Calculated properties

Within DFT-r2SCAN, PbFCl-type NdSF is found to have a volume of 18.0 Å³ per atom. In the lab, it shows a volume of 17.76 Å³/atom (diffraction).
beta-NaFeO2-type lithium indium disulfide was studied in DFT-PBE, where its volume equals 23.4 Å³ per atom. Experimentally, LiInS2 (Pna21) has a volume of 22.43 Å³/atom (diffraction).
Within r2SCAN+D4, Hg5Al2Cl8 (P-1) is found to have a volume of 27.4 Å³ per atom.
Na2CdO2 (Pna21) was studied in DFT-r2SCAN, where its volume equals 14.2 Å³ per atom.
Pb4Mn3AlO4(BO3)4 (P-1) was studied in r2SCAN+U, where its volume equals 12.3 Å³ per atom.
Rb2Co2O5 (R32) was studied in r2SCAN+U, where its volume equals 20.2 Å³ per atom.
Within DFT-PBE, HfSe2 (P6322) (no spin) is found to have a volume of 28.2 Å³ per atom.
Within r2SCANh, Li7N2Cl (Cm) is found to have a volume of 12.5 Å³ per atom.
Within DFT-PBE, BeZrO2S (C2221) is found to have a volume of 11.2 Å³ per atom.
Ta2Ru (P42/mnm) was studied in DFT-PBEsol, where its volume equals 16.2 Å³ per atom.
Within DFT-r2SCAN, MnScO4 (I41/a) is found to have a volume of 10.3 Å³ per atom.
Within r2SCAN+rVV10, LaMg2RuO6 (C2/m) is found to have a volume of 13.2 Å³ per atom.
RbBa3O3 (I4/mmm) was studied in DFT-r2SCAN, where its volume equals 32.3 Å³ per atom.
Within DFT-r2SCAN, NaCl-type tungsten mononitride is found to have a volume of 10.2 Å³ per atom. When WN (P-6m2) is measured, the volume is 10.23 Å³/atom (diffraction).
LaMgSb (I4/mmm) was studied in DFT-PBE, where its volume equals 28.3 Å³ per atom.
Within rev-vdW-DF2, Lu2H2TeSe (Pmc21) is found to have a volume of 16.8 Å³ per atom.
Within DFT-r2SCAN, MgCoIO6 (P312) is found to have a volume of 10.5 Å³ per atom.
Within DFT-r2SCAN, Mn9Al (C2221) is found to have a volume of 13.9 Å³ per atom.
Within DFT-HSE06, hexagonal trirubidium antimonide (P63/mmc) is found to have a volume of 49.6 Å³ per atom.
Sc2Se2S (Pmmm) was studied in DFT-HSE06, where its volume equals 23.6 Å³ per atom.
Within DFT-PBEsol, ScRh3B (Pmmm) is found to have a volume of 13.6 Å³ per atom. Experiment gives ScRh3B (Pm-3m) a volume of 13.56 Å³/atom (diffraction).
KAsF6 (R-3m) was studied in DFT-PBE, where its volume equals 15.7 Å³ per atom. Experiment gives it a volume of 14.11 Å³/atom (diffraction).
Ba3I5Cl (C2/m) was studied in DFT-PBE, where its volume equals 50.8 Å³ per atom.
BaPt (Fm-3m) was studied in DFT-PBE, where its volume equals 33.2 Å³ per atom. In experiments on BaPt (P63/mmc), the volume is 30.01 Å³/atom (293 K, diffraction).
Within DFT-r2SCAN, MnNiAs (Pnma) is found to have a volume of 13.9 Å³ per atom.
NbO (Pm-3m) was studied in DFT-PBEsol, where its volume equals 12.3 Å³ per atom. When NbO (Pm-3m) is measured, the volume is 12.44 Å³/atom (diffraction).
Na2MnN (P4/nmm) was studied in DFT-r2SCAN, where its volume equals 25.1 Å³ per atom.
Within DFT-PBE, KCrGeTe3 (P-31m) is found to have a volume of 32.9 Å³ per atom.
Within r2SCAN+D4, C5H10PN (Pm) is found to have a volume of 14.0 Å³ per atom.
Within r2SCAN+rVV10, Rb2SrV4O12 (P4/mmm) is found to have a volume of 17.8 Å³ per atom.
manganese monouranate (Imma) was studied in r2SCAN+rVV10, where its volume equals 12.5 Å³ per atom. Experimentally, MnUO4 (Imma) has a volume of 13.06 Å³/atom (diffraction).
LaPtZn2 (Cmcm) (spin-unpolarized) was studied in DFT-r2SCAN, where its volume equals 20.0 Å³ per atom.